Simulation summary

tetragonal LaRuRhP2 [I-4m2] | PBEsol (remark: without LO-TO splitting) | highest Γ-point phonon frequency 391 cm⁻¹
orthorhombic platinum silicide, uniaxial [001] strain of -1% | PBEsol | average volume per atom 15 Å^3/atom; vs observed: unstrained PtSi (Pnma): volume 14.95 Å³/atom (diffraction)
C [Fd-3m], -1.5% uniaxial strain along [110], other dimensions held | DD-RSH-CAM | theoretical smallest valence-to-conduction band gap at the same k-point 7.406 eV; vs observed: unstrained C (Fd-3m): smallest direct gap 7.3 eV (ultraviolet reflectance with Kramers-Kronig analysis)
monoclinic Ag2In2GeO6 [C2/m] | r2SCAN | m_e* 0.39 m0
rhombohedral CsRb2BiF6 [R3] | rMS-RPBEl | average volume per atom 26 Å^3/atom
tetragonal SrAu2ZnGa [I-4m2] | PBEsol | density of states within about 0.2 eV of the Fermi energy 0.463 states/eV per atom | Hill-averaged shear modulus G_H 16.06 GPa | isotropic Young's modulus in the Voigt–Reuss–Hill (VRH) scheme 45.04 GPa | single-crystal elastic constant C11 90.41 GPa | single-crystal elastic constant C12 62.52 GPa | single-crystal elastic constant C13 73.68 GPa
rock-salt PbSe [Fm-3m], -0.5% biaxial strain in the (110) plane | r2SCAN+rVV10 | D_calc 8.262 g/cc | mean nearest-neighbor separation 3.055 angstrom | shortest Pb–X distance (X in the first shell) 3.055 angstrom | distance from lead to the furthest atom in its first coordination sphere 3.068 angstrom | strain component in the direction normal to (110) 0.377 %; vs observed: unstrained PbSe (clausthalite, Fm-3m): density 8.1 g/cm³ (288 K)
tetragonal Ta2CO [P4/mmm] | HSE06 | theoretical energy gap 0.0 eV